First-principles data

PBEsol gives Mn2CdSi (P4/mmm) a lattice parameter along the a axis of 2.729 Å and a cell parameter along the c axis of 7.183 Å.

r²SCAN gives double perovskite WMgBa2O6 (Fm-3m) a lattice parameter along the a axis of 8.114 Å. As measured, it has a = 8.108 Å (diffraction).

PBEsol predicts that a substitutional Sb impurity at the Cd site (Sb_{Cd}) in cadmium indium oxide (CdIn2O4) (I4_1/amd) (substitution level 1/4) has a lattice parameter along the a axis of 6.552 Å, a cell parameter along the c axis of 9.265 Å, an average distance from the dopant site to its 4 nearest neighbors of 2.184 Å and a change in average atomic volume of 1.880 %.

PBEsol gives intermetallic PdZnAl6 (Pmmm) a lattice parameter along the a axis of 2.860 Å, a length of lattice vector b of 5.596 Å and a cell parameter along the c axis of 7.705 Å.

PBEsol predicts that merenskyite (PdTe2) has a lattice parameter along the a axis of 4.039 Å, a cell parameter along the c axis of 5.074 Å, a mass density of 8.377 g/cm³, a mean distance to the closest neighbouring atom of 2.697 Å and a minimum interatomic distance of 2.697 Å. When it is measured, a = 4.024, c = 5.113 Å (113 K, diffraction) and the density is 8.33 g/cm³ (Cd(OH)2 (C6) type, single crystal, pycnometry).

PBE predicts that a substitutional As impurity at the S site (As_{S}) (next to 6 Mg) in Mg2Cd4S3Se3 (P-3m1) (substitution level 1/9) has a lattice parameter along the a axis of 3.938 Å, a cell parameter along the c axis of 19.16 Å, an average distance from the dopant site to its 6 nearest neighbors of 2.753 Å and a change in average atomic volume of 0.957 %.

r²SCAN gives a substitutional S impurity at the Cl site (S_{Cl}) in B2 KCl (substitution level 1/16) a lattice parameter along the a axis of 3.776 Å, an average distance from the dopant site to its 8 nearest neighbors of 3.295 Å and a change in average atomic volume of 0.613 %.

r²SCAN gives tungsten hafnium oxide (WHfO4) (Pmmm) a lattice parameter along the a axis of 3.050 Å, a length of lattice vector b of 6.834 Å and a cell parameter along the c axis of 6.851 Å.

PBEsol gives a substitutional Li impurity at the Na site (Li_{Na}) in SrBaNaO6Cl (F-43m) (substitution level 1/4) a lattice parameter along the a axis of 7.861 Å, an average distance from the dopant site to its 6 nearest neighbors of 2.209 Å and a change in average atomic volume of -1.240 %.

PBEsol gives a substitutional Hg impurity at the Al site (Hg_{Al}) in AlGaNAs (R3m) (substitution level 1/7) a lattice parameter along the a axis of 3.528 Å, a cell parameter along the c axis of 18.23 Å, an average distance from the dopant site to its 3 nearest neighbors of 2.509 Å and a change in average atomic volume of 2.283 %.

PBE gives a substitutional In impurity at the Sn site (In_{Sn}) (next to 3 Co and 3 Cu) in intermetallic CoAuCu2Sn4 (P3m1) (In doping level: 25%) a lattice parameter along the a axis of 4.148 Å, a cell parameter along the c axis of 10.59 Å and an average distance from the dopant site to its 6 nearest neighbors of 2.711 Å.

PBE gives a substitutional Pt impurity at the Co site (Pt_{Co}) in intermetallic Fe5Co2 (Fmmm) (25% Pt doping, in-plane biaxial strain of +1.2%, (001) orientation (pseudocubic {110})) a lattice parameter along the a axis of 2.871 Å, a length of lattice vector b of 4.078 Å, a cell parameter along the c axis of 28.44 Å, an average distance from the dopant site to its 8 nearest neighbors of 2.549 Å and a change in average atomic volume of 1.889 %.

PBE predicts that niobium molybdenum vanadium sulfide (NbMoV2S8) (Pmmm) has a lattice parameter along the a axis of 3.250 Å, a length of lattice vector b of 8.259 Å, a cell parameter along the c axis of 8.331 Å, a mass density of 4.064 g/cm³, a mean distance to the closest neighbouring atom of 2.351 Å and an average distance between V and its 6 nearest neighbours of 2.363 Å.

PBEsol gives SiGe (R3m) a lattice parameter along the a axis of 3.919 Å and a cell parameter along the c axis of 47.96 Å.

PBE gives a substitutional N impurity at the O site (N_{O}) (next to 3 Mg and 1 Zn) in ordered Mg0.5Zn0.5O (P3m1) (substitution level 1/18) a lattice parameter along the a axis of 3.299 Å, a cell parameter along the c axis of 5.233 Å, an average distance from the dopant site to its 4 nearest neighbors of 2.022 Å and a change in average atomic volume of 0.638 %.

PBE+D3(BJ) gives Sn3S2Se4 (Cm) a lattice parameter along the a axis of 19.64 Å, a length of lattice vector b of 3.785 Å, a cell parameter along the c axis of 5.950 Å, a mass density of 5.526 g/cm³, a mean distance to the closest neighbouring atom of 2.655 Å and a lattice angle β of the conventional cell of 90.02 °.

PBEsol predicts that magnesium zinc oxide (MgZn2O3) (P3m1) has a lattice parameter along the a axis of 3.251 Å and a cell parameter along the c axis of 15.50 Å.

PBEsol predicts that a substitutional Bi impurity at the Zr site (Bi_{Zr}) in cubic ZrBaO3 (substitution level 1/8) has a lattice parameter along the a axis of 4.209 Å, an average distance from the dopant site to its 6 nearest neighbors of 2.195 Å and a change in average atomic volume of 1.362 %.

PBEsol gives intermetallic Zr2Rh4AlPb (R-3m) a lattice parameter along the a axis of 4.478 Å and a cell parameter along the c axis of 22.79 Å.

PBE gives N substituting for C in NbWAlC (P-6m2) (1 in 8) a lattice parameter along the a axis of 3.060 Å, a cell parameter along the c axis of 13.76 Å, an average distance from the dopant site to its 6 nearest neighbors of 2.167 Å and a change in average atomic volume of -0.318 %.

PBE+D3(BJ) gives a substitutional S impurity at the Se site (S_{Se}) in BiSb3SeTe5 (R3m) (substitution level 1/4) a lattice parameter along the a axis of 4.256 Å, a cell parameter along the c axis of 59.21 Å, an average distance from the dopant site to its 3 nearest neighbors of 2.778 Å and a change in average atomic volume of -0.416 %.

PBEsol predicts that Zn substituting for Al in ScInAl2O6 (P-3m1) (1 in 6) has a lattice parameter along the a axis of 3.266 Å, a cell parameter along the c axis of 11.71 Å, an average distance from the dopant site to its 5 nearest neighbors of 2.005 Å and a change in average atomic volume of 1.679 %.

PBEsol predicts that intermetallic Co3Ni4Cu (P3m1) has a lattice parameter along the a axis of 2.456 Å and a cell parameter along the c axis of 16.09 Å.

PBEsol predicts that a substitutional Al impurity at the Sn site (Al_{Sn}) in cesium rubidium tin iodide (CsRbSnI6) (F-43m) (substitution level 1/4) has a lattice parameter along the a axis of 11.44 Å, an average distance from the dopant site to its 6 nearest neighbors of 2.745 Å and a change in average atomic volume of -1.517 %.